First-principles data

Nb7Fe6 μ phase
functional: DFT-r2SCAN
bulk modulus: 179 GPa

thortveitite (scandium pyrosilicate)
functional: DFT-r2SCAN
lattice thermal conductivity in its best direction at 300 K by the Boltzmann equation in r2SCAN: 10.33 W/(m K)

cubic TaRhSn (F-43m, No. 216)
functional: r²SCAN+rVV10
shear modulus: 78 GPa
Young's modulus: 205 GPa

β-gallium monoselenide (P63/mmc, No. 194)
functional: r²SCAN+rVV10
volume: 24.6 Å³ per atom
lab value: volume 24.24 Å³/atom (diffraction)

K4MgCl6 (Im-3m)
functional: DFT-HSE06
theoretical least direct gap: 6.31 eV

monoclinic Ba3Sr5MnTi7O24 (Cm, No. 8)
functional: r²SCAN+U
density: 5.54 g/cm³
energy above competing phases: 14 meV/atom

orthorhombic Sc2Hg3In3 (Pmmm, No. 47), elements: Hg and In
functional: DFT-r2SCAN
energy of the cheapest swap of Hg and In: -0.04 eV

alpha-PbO2-type titanium(IV) oxide
functional: DFT-r2SCAN
volume: 10.2 Å³ per atom
lab value: TiO2 (P42/mnm): volume 10.38 Å³/atom (diffraction)

(20-21) hexagonal CaZnOSe surface (P63mc, No. 186)
functional: DFT-r2SCAN
remark: may be polar
surface energy: 0.68 J/m²

rhombohedral Mn3WO6 (R-3, No. 148)
functional: r²SCAN+U
bulk modulus: 138 GPa

tetragonal Pd7AuAs2 (I4/mmm, No. 139)
functional: linear response in PBEsol
electron-phonon coupling λ: 0.29

CdZn2S3 (Cc)
functional: r²SCANh
remark: without LO-TO splitting
highest zone-center phonon: 330 cm⁻¹

Sb4Se3S3 (Pmc21)
functional: HSE06+D3
theoretical least direct gap: 1.47 eV
density: 5.66 g/cm³
energy above competing phases: 5 meV/atom
lab value: Sb4Se3S3 (alloy, Pnma): band gap 1.33 eV (nanostructure, optical absorption)

monoclinic RaMn2O(PO4)2 (C2, No. 5)
functional: r²SCAN+U
bulk modulus: 66 GPa

tetragonal Ca4OF6 (P42/nmc, No. 137)
functional: DFT-HSE06
theoretical least direct gap: 6.46 eV

orthorhombic In2AlN3 (Cmc21, No. 36), gap: G0W0, wavelength: 589, thickness: 500
functional: DFT-r2SCAN
theoretical Kane energy of the transition across the least direct gap: 5.44 eV

(0001) 6H-perovskite NaBa3Ru2O9 surface
functional: DFT-r2SCAN
surface energy: 0.63 J/m²

monoclinic Ba3InN (C2/m, No. 12)
functional: DFT-r2SCAN
remark: metallic, and in good metals electrons carry most of the heat
Debye mean of the sound speeds: 1.24 km/s
highest sound speed in any direction: 3.58 km/s
lowest sound speed in any direction: 0.60 km/s
acoustic impedance of a polycrystal: 12.1 MRayl
least lattice thermal conductivity at 300 K by Cahill's model: 0.24 W/(m K)

tetragonal Zr2CuSb3 (P-4m2, No. 115)
functional: r²SCAN+rVV10, from the optical spectrum
plasma energy of the free electrons: 3.62 eV

layered perovskite strontium pyroniobate (Cmc21, No. 36)
functional: G0W0@r²SCAN, with spin-orbit coupling where it matters, at 300 K
density-of-states mass of the electrons by G0W0: 1.48 mₑ

Sn5O6 (P21/c)
functional: DFT-HSE06
theoretical band gap: 2.13 eV

hexagonal Ta2V3Si (P63/mmc, No. 194)
functional: revTPSS
volume: 14.3 Å³ per atom

tetragonal HfAg (P4/nmm, No. 129)
functional: DFT-r2SCAN
magnetic moment: 0.00 μB per atom

RbK2Au3P2 (R-3m)
functional: DFT-HSE06
theoretical band gap: 1.66 eV

α-gallium sesquioxide
functional: DFT-HSE06
volume: 9.6 Å³ per atom
lab value: Ga2O3 (C2/m): volume 10.44 Å³/atom (273 K, diffraction)

tetragonal Cu2ZnO4 (I41/amd, No. 141)
functional: DFT-r2SCAN
density: 5.57 g/cm³
energy above competing phases: 36 meV/atom
cohesive energy: 3.84 eV/atom

monoclinic K3Ag2 (C2/c, No. 15)
functional: r²SCAN+rVV10
plasma frequency along a: 2.67 eV
plasma frequency along b: 2.34 eV
plasma frequency along c: 2.38 eV
highest plasma frequency of any direction: 2.72 eV

monoclinic Sr4SbI5 (C2/m, No. 12)
functional: r²SCAN+rVV10
lattice thermal conductivity along a at 300 K by the Boltzmann equation in r2SCAN: 0.68 W/(m K)
lattice thermal conductivity along b at 300 K by the Boltzmann equation in r2SCAN: 1.25 W/(m K)
lattice thermal conductivity along c at 300 K by the Boltzmann equation in r2SCAN: 0.60 W/(m K)
free path beyond which half of the heat is carried at 300 K by the Boltzmann equation in r2SCAN: 8.0 nm
mean lattice thermal conductivity with one isotope of each element at 300 K by the Boltzmann equation in r2SCAN: 0.83 W/(m K)
share of the heat-carrying phonons' scattering that is by four-phonon collisions at 300 K by the Boltzmann equation in r2SCAN: 21.1 %

tetragonal Ba3Sc2O6 (I4/mmm, No. 139)
functional: DFT-HSE06
magnetic moment: 0.00 μB per atom

triclinic V8O (P-1, No. 2)
functional: r²SCAN+rVV10
volume: 12.4 Å³ per atom

cubic ordered Sr0.75Ca0.25O (Pm-3m, No. 221)
functional: MPB, on r²SCAN with the gap of HSE06
shortest wavelength at which a waveguide's dispersion is anomalous: 671 nm

hexagonal Ba2NiSi3 (P-62m, No. 189)
functional: phonons alone in r²SCAN, at 300 K
mean free path of electrons at 300 K in r2SCAN, with any correction for spin-orbit coupling: 5.1 nm
phonon-limited resistivity at 300 K in r2SCAN, with any correction for spin-orbit coupling: 52.71 μΩ cm